{"compound": "Ca3Ga8", "space_group": "Immm", "method": "r2SCAN, for the best-conducting or the mean polarisation", "energy of the lowest plasmon for the best-conducting or the mean polarisation [eV]": 13.30}
{"compound": "monoclinic BaCl₂O₄", "space_group": "C2/m, No. 12", "method": "DFT (r2SCAN)", "electronic permittivity by r2SCAN": 2.96}
{"compound": "trigonal BiLuO₈P₂", "space_group": "P3₂21, No. 154", "method": "DFT (r2SCAN)", "calculated band gap [eV]": 4.88}
{"compound": "orthorhombic Ge₂LiN₃", "space_group": "Cmc2₁, No. 36", "system": "gap: HSE06, wavelength: 589, thickness: 500", "method": "r2SCAN with independent particles and HSE06's gap", "spread of the onset of absorption between polarisations [eV]": 1.03, "absorption coefficient at 589 nm [per μm]": 0.00, "limiting solar efficiency of a film 500 nm thick [%]": 5.9, "electronic permittivity by independent particles": 4.68}
{"compound": "Pb2Sb2Te5", "space_group": "P-3m1", "method": "hybrid DFT (HSE06)", "calculated band gap [eV]": 0.69}
{"compound": "hexagonal CaH₃Rh", "space_group": "P6₃/mmc, No. 194", "method": "DFT (r2SCAN)", "volume [Å³/atom]": 10.1}
{"compound": "cubic BBaH₅", "space_group": "F4̄3m, No. 216", "method": "r2SCAN+rVV10", "energy of formation [eV/atom]": -0.50}
{"compound": "tetragonal AsBeLi", "space_group": "P4/nmm, No. 129", "method": "DFT (r2SCAN)", "volume [Å³/atom]": 14.4, "experimental value": "volume 14.57 Å³/atom (diffraction)"}
{"compound": "rhombohedral LiSSi₆", "space_group": "R3̄m, No. 166", "method": "r2SCAN+rVV10", "energy of formation [eV/atom]": -0.34}
{"compound": "orthorhombic La₂Rh₂Yb", "space_group": "Cmmm, No. 65", "method": "DFT (PBE)", "density [g/cm³]": 8.07, "energy above competing phases [meV/atom]": 41, "cohesive energy [eV/atom]": 4.90, "states at Fermi level [per eV per atom]": 0.90}
{"compound": "tetragonal SnTeZr", "space_group": "P4/nmm, No. 129", "system": "wavelength: 633, thickness: 10", "method": "r2SCAN+rVV10, from the optical spectrum", "plasma energy of the free electrons [eV]": 2.31}
{"compound": "MgIn2Te4", "space_group": "P-42m", "method": "r2SCAN+rVV10, averaged at 300 K", "mean hole mass [mₑ]": 0.77}
{"compound": "monoclinic CuNaRb₂S₂", "space_group": "C2/c, No. 15", "method": "DFT (r2SCAN)", "density [g/cm³]": 3.03, "energy above competing phases [meV/atom]": 21, "cohesive energy [eV/atom]": 3.11}
{"compound": "KMg2BiTe", "space_group": "I4mm", "system": "temperature: 300", "method": "r2SCAN+rVV10", "lattice thermal conductivity in its best direction at 300 K by the Boltzmann equation in r2SCAN [W/(m K)]": 1.68, "lattice thermal conductivity in its worst direction at 300 K by the Boltzmann equation in r2SCAN [W/(m K)]": 0.61, "ratio of the best direction's lattice thermal conductivity to the worst's at 300 K by the Boltzmann equation in r2SCAN": 2.75, "mean lattice thermal conductivity with one isotope of each element at 300 K by the Boltzmann equation in r2SCAN [W/(m K)]": 1.36, "share of the lattice thermal conductivity that is tunnelling between modes at 300 K by the Boltzmann equation in r2SCAN [%]": 6, "share of the heat-carrying phonons' scattering that is by four-phonon collisions at 300 K by the Boltzmann equation in r2SCAN [%]": 18}
{"compound": "pyrochlore Bi₂Ir₂O₇", "method": "DFT (r2SCAN)", "net moment [μB/atom]": 0.00}
{"compound": "Sc2Ta4O2Se11", "space_group": "P-3m1", "method": "r2SCAN+rVV10", "remark": "the magnetic order is undecided", "largest atomic moment [μB]": 0.40, "magnetisation [T]": 0.05, "size of the spin polarisation at Fermi level [%]": 30}
{"compound": "orthorhombic NiScSi₃", "space_group": "Cmmm, No. 65", "method": "DFT (r2SCAN)", "share of sunlight that a flat surface absorbs [%]": 46, "plasmonic quality −ε1/ε2 at 633 nm": 0.00, "reflectance at 633 nm [%]": 52, "transmittance of daylight through a film 10 nm thick [%]": 21, "contrast of the reflectance between polarisations at 633 nm [points]": 5, "mean ε2 of the transitions between bands from 800 to 2500 nm": 22.2}
{"compound": "rhombohedral C₂GaNb₃", "space_group": "R3m, No. 160", "method": "DFT (r2SCAN)", "volume [Å³/atom]": 13.3}
{"compound": "cubic Mg₃P₈Si₆", "space_group": "P4₃32, No. 212", "method": "r2SCAN+rVV10", "static permittivity": 10.9}
{"compound": "orthorhombic Ag₂GeS₃", "space_group": "Cmc2₁, No. 36", "method": "r2SCAN, of the electrons alone", "refractive index": 2.682, "birefringence": 0.144}
{"compound": "RbBr2F", "space_group": "P4/mmm", "method": "r2SCAN+rVV10", "calculated band gap [eV]": 1.79}
{"compound": "cubic GaPtScZn", "space_group": "F4̄3m, No. 216", "method": "DFT (r2SCAN)", "calculated band gap [eV]": 0.00}
{"compound": "rhombohedral HgO₃Pb", "space_group": "R3̄c, No. 167", "method": "DFT (r2SCAN)", "shear modulus [GPa]": 50, "Young's modulus [GPa]": 134}
{"compound": "tetragonal Ba₃F₄Na₂Te₂", "space_group": "I4/mmm, No. 139", "method": "the Bethe-Salpeter equation (on r2SCAN's bands)", "binding energy of the lowest singlet exciton by the Bethe-Salpeter equation [eV]": 0.485, "height of the first bright exciton above the lowest singlet [meV]": 137, "total oscillator strength of the first bright exciton [per nm³]": 2.78, "height of the lowest singlet exciton above the lowest triplet [meV]": 69.3}
{"compound": "monoclinic CuLa₂", "space_group": "C2/m, No. 12", "system": "compare: structure", "method": "BEEF-vdW against the same structure", "energy in BEEF-vdW above the lower structure in its try's report [meV per atom]": 27}
{"compound": "rhombohedral FeILi₂O₆", "space_group": "R3̄, No. 148", "method": "r2SCANh", "largest atomic moment [μB]": 4.03, "magnetisation [T]": 0.00, "lead of parallel spins over the best other order [meV per magnetic atom]": -29}
{"compound": "Sr2Pt", "space_group": "Pnma", "system": "no spin", "method": "DFT (r2SCAN)", "volume [Å³/atom]": 35.4}
{"compound": "monoclinic As₂Co", "method": "hybrid DFT (HSE06)", "calculated least direct gap [eV]": 0.40, "experimental value": "band gap 0.35 eV (thermal gap, approximate)"}
{"compound": "KNaB10C2", "space_group": "I4mm", "method": "G0W0@r2SCAN", "least direct gap by G0W0 from r2SCAN [eV]": 2.35, "excess of the least direct gap over the band gap by G0W0 from r2SCAN [eV]": 0.11}
{"compound": "Ca2Pd2H", "space_group": "P4/mmm", "method": "DFT (r2SCAN)", "energy of formation [eV/atom]": -0.64}
{"compound": "tetragonal Se₅Y₄", "space_group": "I4/m, No. 87", "method": "DFT (r2SCAN)", "least plasma energy over polarisations [eV]": 3.41, "share of sunlight that a flat surface absorbs [%]": 60, "transmittance of daylight through a film 200 nm thick [%]": 22}
{"compound": "orthorhombic Ga₂O₄Pb", "space_group": "Ama2, No. 40", "method": "hybrid DFT (HSE06)", "net moment [μB/atom]": 0.00}